{"compound": "PbFCl-type SrFCl", "method": "GGA-PBEsol", "remark": "without LO-TO splitting", "ω_max(Γ) [cm^-1]": 311}
{"compound": "intermetallic InAuCuSn", "space_group": "P3m1, #156", "method": "r²SCAN", "remark": "without LO-TO splitting", "ω_max(Γ) [cm^-1]": 202}
{"compound": "Pb2CdS2Se", "space_group": "P-3m1, #164", "method": "PET-OMAD-S (machine-learned potential)", "remark": "without LO-TO splitting", "ω_max(Γ) [cm^-1]": 225}
{"compound": "WAlC2", "space_group": "P3m1", "method": "GGA-PBEsol", "remark": "without LO-TO splitting", "ω_max(Γ) [cm^-1]": 788}
{"compound": "half-Heusler MgPdSb", "method": "GGA-PBEsol", "remark": "without LO-TO splitting", "ω_max(Γ) [cm^-1]": 226}
{"compound": "intermetallic Ta3Ru2Ga", "space_group": "P4/mmm, #123", "method": "r²SCAN", "remark": "without LO-TO splitting", "ω_max(Γ) [cm^-1]": 220}
{"compound": "CdMgSe2 (cadmium magnesium selenide)", "space_group": "R3m, #160", "method": "PET-OMAD-S (machine-learned potential)", "remark": "without LO-TO splitting", "ω_max(Γ) [cm^-1]": 272}
{"compound": "rocksalt SnTe", "system": "pressurized to 1.5 GPa", "method": "PET-OMAD-S (machine-learned potential)", "remark": "without LO-TO splitting", "ω_max(Γ) [cm^-1]": 51, "measured": "SnTe (rock salt, Fm-3m) at ambient pressure: zone-centre TO phonon = 3.2 meV (4 K)"}
{"compound": "TiAg2Al", "space_group": "P4mm", "method": "GGA-PBEsol", "remark": "without LO-TO splitting", "ω_max(Γ) [cm^-1]": 304}
{"compound": "Ga2AlPN2", "space_group": "I-4m2, #119", "method": "GGA-PBEsol", "remark": "without LO-TO splitting", "ω_max(Γ) [cm^-1]": 622}
{"compound": "chalcopyrite AgGaSe2", "method": "GGA-PBEsol", "remark": "without LO-TO splitting", "ω_max(Γ) [cm^-1]": 236, "measured": "highest zone-centre phonon = 252 cm⁻¹ (by infrared spectroscopy)"}
{"compound": "TiNb2N3 (titanium niobium nitride)", "space_group": "P-6m2, #187", "method": "GGA-PBEsol", "remark": "without LO-TO splitting", "ω_max(Γ) [cm^-1]": 633}
{"compound": "In2AlSb3", "space_group": "P3m1", "method": "GGA-PBEsol", "remark": "without LO-TO splitting", "ω_max(Γ) [cm^-1]": 307}
{"compound": "cubic BAs", "space_group": "F-43m, #216", "method": "GGA-PBEsol", "remark": "without LO-TO splitting", "ω_max(Γ) [cm^-1]": 691, "measured": "highest zone-centre phonon = 698 cm⁻¹ (zinc blende, single crystal, 294 K, Raman spectroscopy)"}
{"compound": "B2 ScZn", "method": "GGA-PBEsol", "remark": "without LO-TO splitting", "ω_max(Γ) [cm^-1]": 203}
{"compound": "rock-salt NaCl", "space_group": "Fm-3m", "system": "at 2 GPa", "method": "GGA-PBEsol", "remark": "without LO-TO splitting", "ω_max(Γ) [cm^-1]": 200, "measured": "NaCl (Fm-3m): highest zone-centre phonon = 164 cm⁻¹ (film, far-infrared transmission)"}
{"compound": "TaNbMoP3", "space_group": "P3m1", "method": "r²SCAN", "remark": "without LO-TO splitting", "ω_max(Γ) [cm^-1]": 410}
{"compound": "K2ZnF4", "space_group": "I4/mmm", "method": "SevenNet-l3i5 (machine-learned potential)", "remark": "without LO-TO splitting", "ω_max(Γ) [cm^-1]": 385}
{"compound": "V3S2", "space_group": "R32", "method": "GGA-PBEsol", "remark": "without LO-TO splitting", "ω_max(Γ) [cm^-1]": 458}
{"compound": "InAl2NAs2", "space_group": "I-4m2, #119", "method": "PET-OMat-S+D3(BJ) (machine-learned potential)", "remark": "without LO-TO splitting", "ω_max(Γ) [cm^-1]": 444}
{"compound": "Mo2SiP", "space_group": "P-6m2", "method": "GGA-PBEsol", "remark": "without LO-TO splitting", "ω_max(Γ) [cm^-1]": 451}
{"compound": "white tin (Sn)", "method": "LDA", "remark": "without LO-TO splitting", "ω_max(Γ) [cm^-1]": 135, "measured": "highest zone-centre phonon = 126.6 cm⁻¹ (β-Sn, Γ5 mode, zero-pressure value of fit to pressure data, Raman spectroscopy)"}
{"compound": "omega-Ti", "system": "ε_biax = -1.5% in the (0001) plane, all other strains zero", "method": "GFN1-xTB (tight binding)", "remark": "without LO-TO splitting", "ω_max(Γ) [cm^-1]": 304}
{"compound": "BAl2As3", "space_group": "P3m1", "method": "GGA-PBEsol", "remark": "without LO-TO splitting", "ω_max(Γ) [cm^-1]": 628}